DFT results

| crystal | space group | system | method | remark | result | experiment |
|---|---|---|---|---|---|---|
| NbVO5 | Pnma, No. 62 | - | HSE06 | - | calculated lowest direct bandgap 3.31 eV | - |
| SbAs | C2/m | - | r²SCAN+rVV10 | - | modulus of rigidity 15 GPa; Young's modulus 38 GPa | - |
| ScSn2O3F | Cm | - | r2SCAN | - | bulk modulus B 27 GPa | - |
| Zr2SnO5 | Cmcm | - | r²SCAN+rVV10 | - | volumetric mass density 5.17 g/cm3; signed distance to the hull of all other phases (positive above) 249 meV/atom; cohesive energy per atom 6.68 eV/atom | - |
| Ge3MoN4 | P6_3, No. 173 | - | r2SCAN | - | enthalpy of formation 0.11 eV/atom | - |
| Ba2SnO3 | P2_1/c, No. 14 | - | r²SCAN+rVV10 | - | enthalpy of formation -2.52 eV/atom | - |
| YNbO3 | Pnma, No. 62 | - | r2SCAN | - | cell volume per atom 12.3 Å³ per atom | - |
| CuTi2SbO6 | P31m | - | r²SCAN+rVV10 | - | calculated VBM–CBM gap 1.88 eV | - |
| Y2Mg2O5 | R32, No. 155 | - | r2SCAN | - | enthalpy of formation -3.35 eV/atom | - |
| Zr2Zn2Sn | P-31m, No. 162 | - | r2SCAN | - | magnetic moment 0.00 Bohr magnetons per atom | - |
| Sr2ScO3 | I4mm, No. 107 | - | r2SCAN | the magnetic order is undecided | magnetic moment 0.17 Bohr magnetons per atom | - |
| K2NiF4-type Sr2HfO4 | - | - | r²SCAN, harmonic | - | lowest optical phonon frequency ω_opt(Γ) in r2SCAN (< 0 if imaginary) 59 cm-1; r2SCAN maximum zone-center phonon frequency without the nonanalytic correction 615 cm-1; r2SCAN frequency of the softest cell-doubling mode (imaginary shown as negative) -116 cm-1; largest-magnitude imaginary frequency in the r2SCAN phonon spectrum (shown as negative, 0 if none) -116 cm-1; maximum phonon frequency (r2SCAN) 867 cm-1 | - |
| ErZrSbO5 | C2/c | - | r²SCAN+rVV10 | 4f moments left out | magnetic moment 0.00 Bohr magnetons per atom | - |
| Sc2TiO5 | Cm, No. 8 | - | r2SCAN | - | calculated VBM–CBM gap 3.60 eV | - |
| Ge3Se7 | P-1 | - | r²SCAN+rVV10 | - | volumetric mass density 4.40 g/cm3; signed distance to the hull of all other phases (positive above) 36 meV/atom; cohesive energy per atom 3.34 eV/atom | Ge0.30Se0.70 (alloy, amorphous): density 4.34 g/cm³ |
| CaRu2O6 | P-31m, No. 162 | - | HSE06 | - | calculated VBM–CBM gap 2.36 eV | - |
| CoSc2ZrO6 | Pna2_1, No. 33 | - | r²SCAN+U | - | cell volume per atom 12.2 Å³ per atom | - |
| Ga5As3P2 | Cmc2_1, No. 36 | - | HSE06 | - | magnetic moment 0.00 Bohr magnetons per atom | - |
| vanadium(IV) oxide(M1) | P2_1/c, No. 14 | - | r²SCAN+U | - | volumetric mass density 4.64 g/cm3 | density 4.65 g/cm³ (monoclinic, X-ray density) |
| NbRuIn2Sn3 | Fmm2 | - | r2SCAN | - | cell volume per atom 22.2 Å³ per atom | - |
| Ta2V6Ru16ZnGe7 | Fm-3m | - | r2SCAN | - | volumetric mass density 10.83 g/cm3; signed distance to the hull of all other phases (positive above) -1 meV/atom; cohesive energy per atom 5.84 eV/atom; N(EF) 0.15 per eV per atom | - |
| V4Si | P-4m2, No. 115 | - | r2SCAN | the magnetic order is undecided | magnetic moment 0.10 Bohr magnetons per atom | - |
| rock-salt scandium monoarsenide | Fm-3m, No. 225 | no spin | r2SCAN | - | cell volume per atom 20.5 Å³ per atom | ScAs (Fm-3m): volume 20.39 Å³/atom (diffraction) |
| CaMn2F6 | Immm, No. 71 | double counting: following, bands: r2scan, kelvin: 600 | r²SCAN+DMFT at 600 K | - | DMFT magnetic-ion character of the band-edge states (lesser of the two edge values, 0 if there is no gap or a broad band defines it) 0.00 % | - |